First-principles data

| formula | space group | case | method | remark | result | lab value |
|---|---|---|---|---|---|---|
| orthorhombic Ge$_{3}$SiO$_{8}$ | Cmmm | - | DFT (PBE) | - | D$_{calc}$ 5.565 g/cc; average nearest-neighbor distance ⟨d$_{NN}$⟩ 1.847 Å; lattice parameter along the a axis 6.237 Å; b lattice parameter 6.263 Å; c lattice constant 5.713 Å; ⟨d⟩ from the Ge site to its 6 NNs 1.909 Å | - |
| 2H graphite (carbon) | - | +2.25% shear strain between [1-100] and [11-20] | rVV10 | without LO-TO splitting | ω$_{max}$(Γ) 1566 cm-1 | unstrained C (P63/mmc): highest zone-centre phonon = 1338 cm⁻¹ (polycrystal, UV Raman) |
| cubic CsHgCl3 | Pm-3m | -1.5% uniaxial strain along [110] | MACE-MPA-0 (machine-learned potential) | - | strain energy 0.669 meV atom⁻¹; axial stress under uniaxial loading (tensile positive) -0.454 GPa | - |
| cubic Laves phase Al2La | Fd-3m | - | PET-OMAD-S (machine-learned potential) | - | V/N 22 Å³ per atom | - |
| rhombohedral InGaN$_{2}$ | R$\bar{3}$m | - | DFT-LDA | - | V/N 11 Å³ per atom | - |
| Cd2Zn2S3Se | P3m1 | - | HSE06 hybrid DFT | - | calculated minimum vertical band gap 2.255 eV | - |
| orthorhombic AuAgTe | Cmcm | - | PET-OMat-S (machine-learned potential) | doubtful: it relaxed to a cell whose proportions differ from the given one's by over 8% | isotropic shear modulus μ (Hill approximation) 13.34 GPa; E$_{VRH}$ 35.24 GPa; Poisson's ratio ν$_{H}$ in the Hill approximation 0.321; longitudinal acoustic velocity (polycrystalline average) 2.434 km s⁻¹; transverse acoustic velocity v$_{T}$ in polycrystalline form 1.251 km s⁻¹; Debye temperature derived from elastic moduli 137.2 K | - |
| rhombohedral Zn$_{4}$SeTe$_{3}$ | R3m | -1.5% uniaxial strain along [0001] | PET-MAD-S 1.6 (machine-learned potential) | - | strain energy 1.615 meV atom⁻¹; axial stress under uniaxial loading (tensile positive) -1.264 GPa | - |
| monoclinic ZnCdMg$_{2}$O$_{4}$ | Pm | +1.6% biaxial strain in the (001) plane | DFT (PBEsol) | - | lattice parameter along the a axis 5.412 Å; b lattice parameter 3.378 Å; c lattice constant 5.716 Å; D$_{calc}$ 4.615 g/cc; average nearest-neighbor distance ⟨d$_{NN}$⟩ 2.001 Å; shortest Zn nearest-neighbour distance 1.967 Å | - |
| tetragonal tin antimonide | P4/mmm | +1.5% uniaxial strain along [110], other dimensions held | WC | doubtful | average Fermi velocity 11.61 10⁵ m/s; strain energy 1.713 meV atom⁻¹ | - |
| monoclinic GaIn$_{3}$Y$_{2}$N$_{6}$ | Cm | - | PET-MAD-S 1.6 (machine-learned potential) | - | isotropic shear modulus μ (Hill approximation) 43.03 GPa; E$_{VRH}$ 116.2 GPa; Poisson's ratio ν$_{H}$ in the Hill approximation 0.350; longitudinal acoustic velocity (polycrystalline average) 5.597 km s⁻¹; transverse acoustic velocity v$_{T}$ in polycrystalline form 2.686 km s⁻¹; Debye temperature derived from elastic moduli 359.2 K | - |
| wurtzite AlSb | P63mc | - | PBE+D3 | - | Debye temperature derived from elastic moduli 283.1 K | AlSb (F-43m): Debye temperature = 292 K (referred to 0 K) |